| crystal | space group | functional | result | experimental value |
|---|---|---|---|---|
| Li<sub>2</sub>BiTaO<sub>6</sub> | Pc, #7 | HSE06 | calculated lowest direct bandgap 2.36 eV; calculated band gap including spin-orbit coupling 2.37 eV | - |
| Gd<sub>2</sub>YO<sub>3</sub>ClF<sub>2</sub> | P-3m1, #164 | r²SCAN+rVV10 | calculated lowest direct bandgap 4.73 eV | - |
| Ca<sub>7</sub>Ge<sub>2</sub>S<sub>6</sub> | R-3m, #166 | HSE06 | calculated lowest direct bandgap 1.57 eV; calculated band gap including spin-orbit coupling 1.10 eV | - |
| V<sub>2</sub>O<sub>5</sub> | P4/nmm, #129 | HSE06 | calculated lowest direct bandgap 2.33 eV; mass per unit volume 3.08 g cm⁻³; ΔE vs. competing phases -39 meV atom⁻¹ | V2O5 (Pmmn): smallest direct gap = 2.3 eV (powder, diffuse reflectance); V2O5 (orthorhombic, Pmmn): density = 3.35 g/cm³ |
| K<sub>4</sub>TiSiAs<sub>4</sub> | I222, #23 | HSE06 | calculated lowest direct bandgap 1.45 eV; calculated band gap including spin-orbit coupling 1.45 eV | - |
| Sr<sub>3</sub>Te<sub>2</sub>S | P-3m1, #164 | HSE06 | calculated lowest direct bandgap 3.13 eV; calculated band gap including spin-orbit coupling 2.12 eV | - |
| TlIn<sub>3</sub>P<sub>4</sub> | I-42m, #121 | HSE06 | calculated lowest direct bandgap 0.93 eV; calculated band gap including spin-orbit coupling 0.89 eV | - |
| Cs<sub>2</sub>TaVN<sub>4</sub> | I-4, #82 | HSE06 | calculated lowest direct bandgap 2.10 eV; calculated band gap including spin-orbit coupling 2.06 eV | - |